[r2SCAN meta-GGA] trirutile-type LiFe2F6: highest magnetic moment on any atom = 3.75 μ_B, magnetization = 0.00 T, min(E_non-FM) − EFM = -50 meV per magnetic atom
[r2SCAN+U] Yb3VO5 (space group P4/ncc): highest magnetic moment on any atom = 1.43 μ_B, magnetization = 0.09 T, absolute value of the spin polarization at EF = 100 %, min(E_non-FM) − EFM = 11 meV per magnetic atom
[r2SCAN+rVV10] TiVO3 (space group R-3): highest magnetic moment on any atom = 1.84 μ_B, magnetization = 0.00 T, min(E_non-FM) − EFM = -296 meV per magnetic atom
[r2SCAN+U] RbMnHfF7 (space group Cmcm) (remark: the magnetic order is undecided): highest magnetic moment on any atom = 4.31 μ_B, magnetization = 0.39 T, min(E_non-FM) − EFM = 0.0 meV per magnetic atom
[r2SCAN+U] Li2FeAlO4 (space group P2/m): highest magnetic moment on any atom = 3.98 μ_B, magnetization = 0.00 T, min(E_non-FM) − EFM = -11 meV per magnetic atom
[DFT (PBE)] Li2Mn5F12 (space group C2/m): highest magnetic moment on any atom = 4.19 μ_B, magnetization = 0.69 T, min(E_non-FM) − EFM = -30 meV per magnetic atom
[r2SCAN meta-GGA] GdW2BeB5 (space group P63/mmc) (remark: the magnetic order is undecided): highest magnetic moment on any atom = 6.97 μ_B, magnetization = 0.00 T, absolute value of the spin polarization at EF = 0.0 %, min(E_non-FM) − EFM = -2 meV per magnetic atom
[r2SCAN meta-GGA] TcO(SO4)·H2O (space group P-1): highest magnetic moment on any atom = 1.27 μ_B, magnetization = 0.00 T, absolute value of the spin polarization at EF = 0.0 %, min(E_non-FM) − EFM = -8 meV per magnetic atom
[r2SCAN+U] CoMn3O8 (space group Pm): highest magnetic moment on any atom = 2.59 μ_B, magnetization = 0.00 T
[r2SCAN+rVV10] Li7Co2F11 (space group P-1) (remark: the magnetic order is undecided): highest magnetic moment on any atom = 2.57 μ_B, magnetization = 0.37 T, min(E_non-FM) − EFM = 0.0 meV per magnetic atom
[DFT (PBE)] MgMn4O5 (space group I-4m2): highest magnetic moment on any atom = 3.67 μ_B, magnetization = 0.00 T, min(E_non-FM) − EFM = -372 meV per magnetic atom
[r2SCAN+U] Pr4CoIr3O14 (space group R-3m) (remark: 4f moments left out): highest magnetic moment on any atom = 2.48 μ_B, magnetization = 0.08 T, absolute value of the spin polarization at EF = 100 %
[r2SCAN+U] Ba2CeUO6 (space group C2/m): highest magnetic moment on any atom = 0.94 μ_B, magnetization = 0.00 T, min(E_non-FM) − EFM = -3 meV per magnetic atom
[r2SCAN meta-GGA] Cd2Os2O7 (space group Fd-3m): highest magnetic moment on any atom = 1.07 μ_B, magnetization = 0.00 T, min(E_non-FM) − EFM = -218 meV per magnetic atom; vs observed: ordered moment = 0.59 μB (cubic pyrochlore, powder, for Os, neutron diffraction)
[r2SCAN+rVV10] NiTiAs2O6 (space group R3): highest magnetic moment on any atom = 1.62 μ_B, magnetization = 0.00 T, min(E_non-FM) − EFM = -3 meV per magnetic atom
[r2SCAN+D4] Li3MoBr6 (space group P-62m): highest magnetic moment on any atom = 1.87 μ_B, magnetization = 0.00 T